Computed values

Q: What does r2SCAN+D3(BJ) give for orthorhombic carbon tetrafluoride (Cmc21) (remark: doubtful)?
A: The hole effective mass mh* harmonically averaged over directions is 7.937 m_e.

Q: What does r2SCAN+D3(BJ) give for monoclinic C6H6IAs (P21/m)?
A: The enthalpy of formation is 0.04 eV atom⁻¹.

Q: What does r²SCAN give for orthorhombic Ag3ZrSe4 (silver zirconium selenide) (Amm2)?
A: The D(E) averaged from about 0.4 eV below to about 0.4 eV above EF is 0.364 states/eV per atom.

Task: estimate the GGA-PBEsol result for rhombohedral magnesium aluminate (R3m) (under uniaxial strain of -2.4% in the [11-20] direction).
Answer: calculated energy gap 4.64 eV

Q: What does MACE-MPA-0 (machine-learned potential) give for orthorhombic Ca4AgSnN2 (calcium silver tin nitride) (Amm2)?
A: The enthalpy of formation is -0.73 eV atom⁻¹.

Q: What does BEEF-vdW give for monoclinic CuAgBiO3 (copper silver bismuth oxide) (Pc) (remark: doubtful: the gap is so narrow that the bands may be crossed or inverted)?
A: The calculated lowest direct bandgap is 0.091 eV.

Task: estimate the rev-vdW-DF2 result for W3S2Se2Te2 (P3m1) (P3m1 order with 0% unlike pairs).
Answer: atomic volume 21.8 A^3/atom

Q: What does mBEEF give for trigonal RbLiGeF6 (P312)?
A: The median energy of optical transitions is 16.67 eV.

Q: What does r²SCAN give for CaPdAs (P-6m2)?
A: The atomic volume is 21.2 A^3/atom.

Task: estimate the r²SCAN result for orthorhombic Li2HgSnS2Se2 (Fmm2).
Answer: calculated energy gap 1.38 eV

Q: What does LDA give for cubic strontium hexaboride (Pm-3m)?
A: The polycrystalline longitudinal sound velocity is 9.422 km s⁻¹, the S-wave velocity of the polycrystalline material is 5.736 km s⁻¹ and the Debye characteristic temperature from elastic data is 872.2 K.
As measured, it has a Debye temperature of 889 K.

Task: estimate the HSE result for cubic In4SnSe4 (indium tin selenide) (Pa-3).
Answer: atomic volume 30.1 A^3/atom

Q: What does r²SCAN give for Ru2NiSn (P4/mmm)?
A: The Debye characteristic temperature from elastic data is 435.4 K.

Q: What does OFR2 give for rhombohedral Co2AgSi4 (cobalt silver silicide) (R-3m)?
A: The D(E) averaged from about 0.2 eV below to about 0.2 eV above EF is 0.384 states/eV per atom.

Task: estimate the PET-OMat-S (machine-learned potential) result for hexagonal SrNiPdSi (strontium nickel palladium silicide) (P-6m2).
Answer: Debye characteristic temperature from elastic data 257.8 K

Task: estimate the r²SCAN result for trigonal TiSi3VC5 (P3m1).
Answer: enthalpy of formation -0.23 eV atom⁻¹

Q: What does PBEsol+DMFT give for HfFePd6 (P4/mmm) (-0.8% biaxial strain in the (001) plane)?
A: The highest long-lived on-site d-electron moment in the paramagnetic (PM) phase is 3.008 μ_B and the maximum instantaneous local moment of a d shell is 3.109 μ_B.

Task: estimate the GGA-PBEsol result for tetragonal intermetallic SrAg2AuGa4 (I4/mmm) ([001] axis strained by +3.6%, remaining dimensions unchanged).
Answer: D(E) averaged from about 0.4 eV below to about 0.4 eV above EF 0.391 states/eV per atom and tension-positive uniaxial stress 3.173 GPa

Q: What does GGA-PBEsol give for Sr2CdZnO2Se2 (P3m1) (on the lattice of Sr2CdZnO2S2)?
A: The hole effective mass mh* harmonically averaged over directions is 0.428 m_e, the shear modulus (VRH average) is 28.27 GPa, the Young's modulus E in the Hill approximation is 76.14 GPa, the elastic stiffness coefficient c11 is 128.8 GPa and the elastic stiffness coefficient c12 is 75.78 GPa.

Q: What does GGA-PBEsol give for GdCo2Ge2 (I4/mmm)?
A: The atomic volume is 15.4 A^3/atom.

Q: What does GGA-PBEsol give for K2Au (P6/mmm)?
A: The elastic stiffness coefficient c44 is 2.72 GPa.

Q: What does GGA-PBEsol give for C15 ZrCr2 (Fd-3m)?
A: The atomic volume is 14.6 A^3/atom.
In the lab, it shows a volume of 15.65 Å³/atom (diffraction).

Task: estimate the GGA-PBEsol result for V4CrIr5 (P4/mmm).
Answer: enthalpy of formation -0.44 eV atom⁻¹

Task: estimate the HSE result for tetragonal Rb2SnCl4I2 (I4/mmm).
Answer: calculated energy gap 2.37 eV

Task: estimate the vdW-DF-C09 result for Na2SnBrI3 (I4mm) (at 1.5 GPa).
Answer: me* 0.11 m_e

Task: estimate the GGA-PBEsol result for hexagonal barium platinate (P6322).
Answer: hole effective mass mh* harmonically averaged over directions 1.903 m_e

Task: estimate the HSE06+D3 result for triclinic C6H6In2I2Se4 (P-1) (at 1 GPa).
Answer: crystal density 3.930 g/cm3, mean distance to the closest neighbouring atom 1.511 Å and average distance from the I site to its first coordination shell 2.094 Å

Q: What does r2SCAN+D3(BJ) give for monoclinic C7H4F2Se (P21/m)?
A: The crystal density is 1.811 g/cm3, the mean distance to the closest neighbouring atom is 1.234 Å, the length of lattice vector a is 4.076 Å, the unit-cell edge length b is 12.78 Å, the lattice constant c is 7.250 Å and the β (conventional cell) is 95.03 degrees.

Task: estimate the PET-OMAD-S (machine-learned potential) result for HfZrMo4O16 (Pm) (-0.8% biaxial strain in the (001) plane).
Answer: total energy per atom referenced to zero strain 0.821 meV/atom and mean biaxial stress (tension positive) -0.927 GPa

Task: estimate the PBEsol+DMFT result for orthorhombic intermetallic CrCu3 (Pmmn) (ε_biax = +2% in the (001) plane).
Answer: highest long-lived on-site d-electron moment in the paramagnetic (PM) phase 4.011 μ_B and maximum instantaneous local moment of a d shell 4.143 μ_B

Q: What does GGA-PBEsol give for monoclinic intermetallic PdAuAg2In6 (P2) (cell parameters taken from PdAuAg2Sn6)?
A: The D(E) averaged from about 0.2 eV below to about 0.2 eV above EF is 0.397 states/eV per atom.

Q: What does BLYP+D3(BJ) give for Cs2NaP (P63/mmc)?
A: The bulk modulus K is 16 GPa.